Measurements on Fe2 Sn1 V1 (Fm-3m) find a volume of 13.23 Å³/atom (diffraction). According to GGA-PBE, Fe2 Sn1 V1 (Ama2) has a volume of 14.5 Å³/atom.
At the GGA-PBE level, As1 Bi3 Ca2 Mg4 (Cm) (+1.2% [001] uniaxial strain) shows a volume of 29.0 Å³/atom.
According to MACE-MPA-0 (machine-learned potential), ordered YSc₀.₅In₀.₅N₂ (I4̄m2) (+1.5% (001) biaxial strain) has a volume of 13.8 Å³/atom.
At the GFN1-xTB (tight binding) level, wurtzite aluminum phosphide (+2% [11̄00] uniaxial strain) shows a volume of 21.7 Å³/atom.
At the PET-MAD-S 1.6 (machine-learned potential) level, ordered Ta₀.₇₅Nb₀.₂₅C (Pmm2) (+1% [001] uniaxial strain) shows a volume of 11.7 Å³/atom.
Measurements on unstrained Nb3 Te4 (P63/m) find a volume of 25.69 Å³/atom (diffraction). At the GGA-PBE level, Nb3 Te4 (P6₃/m) (+1% (0001) biaxial strain) shows a volume of 26.5 Å³/atom.
At the PBE+D3(BJ) level, ordered In₀.₂₅Ga₀.₇₅Se₀.₅S₀.₅ (P3m1) shows a volume of 24.3 Å³/atom.
In experiments on AlAs (F-43m), the volume is 22.67 Å³/atom (diffraction). At the PET-OMAD-S (machine-learned potential) level, cubic aluminum arsenide shows a volume of 22.9 Å³/atom.
At the GGA-PBEsol level, ordered Cd₀.₅Mg₀.₃₇₅Zn₀.₁₂₅Te (I4̄m2) (under 0.5 GPa) shows a volume of 32.7 Å³/atom.
At the GGA-PBEsol level, S10 Ta3 V1 (Amm2) shows a volume of 27.1 Å³/atom.
At the rev-vdW-DF2 level, ordered SnS₀.₇₅SeTe₀.₂₅ (P3m1) (+3% [0001] uniaxial strain) shows a volume of 26.3 Å³/atom.
According to r²SCAN, TiNbMoSi6 (P2) (+2.25% biaxial strain in the (001) plane) has a volume of 14.5 Å³/atom.